formula  space group  system  theory  remark  result  experiment
NiPtGe  P3m1, #156  -  DFT-PBE  -  V/N 14.7 A^3/atom  -
PtZrSn$_{2}$S$_{4}$Se$_{4}$  -  sheet, in-plane uniaxial ε = +0.75%, ⊥ shortest lattice translation  DFT-r2SCAN  -  total energy per atom referenced to zero strain 0.492 meV atom⁻¹; 2D uniaxial stress σ (positive in tension) 0.522 N/m  -
NbMoN2  P-3m1  -  DFT-PBEsol  -  unit-cell edge length a 2.929 angstrom; unit-cell edge length c 10.90 angstrom; density 8.893 g/cm3; average nearest-neighbor distance ⟨d$_{NN}$⟩ 2.160 angstrom; shortest center-to-vertex distance in the Mo coordination polyhedron 2.142 angstrom; largest Mo–ligand distance in the first coordination shell 2.164 angstrom  -
Ni$_{3}$CoSi$_{8}$  Cmmm, #65  uniaxial [001] strain of -3%  DFT-PBE  -  density of states N(E) averaged over approximately E$_{F}$ ± 0.4 eV 0.225 states/eV per atom; total energy per atom referenced to zero strain 7.054 meV atom⁻¹; uniaxial stress σ (positive in tension) -5.067 GPa  -
thortveitite-type In$_{2}$Ge$_{2}$O$_{7}$  C2/m, #12  uniaxial [001] strain of -0.5%  PBE+D3(BJ)  -  V/N 13.4 A^3/atom  unstrained In2Ge2O7 (C2/m): volume 12.54 Å³/atom (diffraction)
Ti$_{2}$Ni$_{2}$P$_{3}$F$_{3}$  R3, #146  -  DFT-PBE  -  density of states N(E) averaged over approximately E$_{F}$ ± 0.2 eV 0.676 states/eV per atom  -
β-InSe  -  ε$_{biax}$ = +1.6% in the (0001) plane, all other strains zero  PBE+D3(BJ)  without LO-TO splitting  highest phonon wavenumber at q = 0 (without LO–TO splitting) 216 1/cm  unstrained InSe (P63/mmc): highest zone-centre phonon 226.7 cm⁻¹ (single crystal, Raman)
Ti$_{2}$ZrBa$_{3}$O$_{9}$  P4mm, #99  +2.25% (001) biaxial strain  DFT-PBEsol  -  unit-cell edge length a 4.144 angstrom; unit-cell edge length c 11.94 angstrom; density 6.018 g/cm3; average nearest-neighbor distance ⟨d$_{NN}$⟩ 2.173 angstrom; shortest center-to-vertex distance in the O coordination polyhedron 1.914 angstrom; largest O–ligand distance in the first coordination shell 2.112 angstrom  -
FeCa$_{2}$O$_{3}$Cl  -  sheet, ε$_{biax}$ = +2% in plane  DFT-r2SCAN  doubtful  density of states N(E) averaged over approximately E$_{F}$ ± 0.2 eV 0.079 states/eV per atom; spin polarization near the Fermi level -21.31 %  -
Cr$_{2}$VN$_{3}$  P$\bar{6}$m2, #187  -  SevenNet-0 (machine-learned potential)  -  elastic constant C$_{44}$ 89.91 GPa; Poisson's ratio (Voigt–Reuss–Hill average) 0.368; v$_{L}$ (polycrystal) 8.783 km s⁻¹; transverse sound velocity v$_{t}$ of the polycrystalline aggregate 4.014 km s⁻¹; Debye temperature from elastic constants 660.8 K  -
ordered MgS$_{0.5}$Se$_{0.5}$  P4/mmm, #123  -  GW (G₀W₀@PBE)  -  calculated energy band gap 3.47 eV  -
antifluorite K2Se  Fm-3m  -1.5% biaxial strain in the (001) plane  SevenNet-0 (machine-learned potential)  -  total energy per atom referenced to zero strain 1.693 meV atom⁻¹; direction-averaged in-plane stress σ$_{ip}$ (positive for tension) -0.467 GPa  -
AlB$_{2}$N$_{3}$  P$\bar{6}$m2, #187  2 GPa  PBEsol+D3(BJ)  -  V/N 9.6 A^3/atom  -
H$_{4}$SnN$_{2}$F$_{2}$  C2/m, #12  +2.25% shear deformation between [001] and [010]  r2SCAN+D3(BJ)  doubtful  harmonic average of the effective mass of holes over crystal directions 0.980 m_0  -
Sr2HfZrO6  Pmm2  -  MACE-MPA-0 (machine-learned potential)  -  V/N 14.6 A^3/atom  -
SnSi5C6  Pm  -  DFT-PBEsol  -  shortest center-to-vertex distance in the C coordination polyhedron 1.835 angstrom; largest C–ligand distance in the first coordination shell 2.133 angstrom  -
ordered CuCl$_{0.5}$Br$_{0.5}$  P3m1, #156  +1.6% (0001) biaxial strain  DFT-PBE  -  electron effective mass 0.17 m_0  -
ordered Al$_{0.625}$Ga$_{0.375}$N  P$\bar{4}$, #81  -3.6% (100) biaxial strain  PET-OMat-S (machine-learned potential)  -  V/N 10.6 A^3/atom  -
1T-VS$_{2}$  P$\bar{3}$m1, #164  in the unit cell of TiS$_{2}$  rev-vdW-DF2  without LO-TO splitting  highest phonon wavenumber at q = 0 (without LO–TO splitting) 340 1/cm  unstrained VS2 (P-3m1): highest zone-centre phonon 390 cm⁻¹ (powder, 5 K, far-infrared absorption in a CsI pellet)
Nb$_{3}$TaAs$_{2}$P$_{2}$  Pmm2, #25  -1.2% (001) biaxial strain  DFT-r2SCAN  -  total energy per atom referenced to zero strain 5.663 meV atom⁻¹; direction-averaged in-plane stress σ$_{ip}$ (positive for tension) -4.451 GPa  -
SnO$_{2}$  P6$_{2}$22, #180  -  SevenNet-l3i5+D3(BJ) (machine-learned potential)  -  V/N 23.2 A^3/atom  SnO2 (P42/mnm): volume 11.92 Å³/atom (diffraction)
Ag3PTe4  I-42m  -  DFT-r2SCAN  -  ΔE$_{f}$ 0.00 eV per atom  -
cubic perovskite TiBaO$_{3}$  -  -2.4% (001) biaxial strain  PET-MAD-S 1.6 (machine-learned potential)  without LO-TO splitting  highest phonon wavenumber at q = 0 (without LO–TO splitting) 491 1/cm  unstrained TiBaO3 (P4mm): highest zone-centre phonon 519 cm⁻¹ (polycrystal, Raman)
L10 NiFe  P4/mmm  +5.4% shear strain between [110] and [001]  DFT (LDA)  -  total magnetic moment per atom 1.60 μB per atom  unstrained Fe0.5Ni0.5 (alloy, Fm-3m): saturation moment per atom 1.65 μB (magnetisation)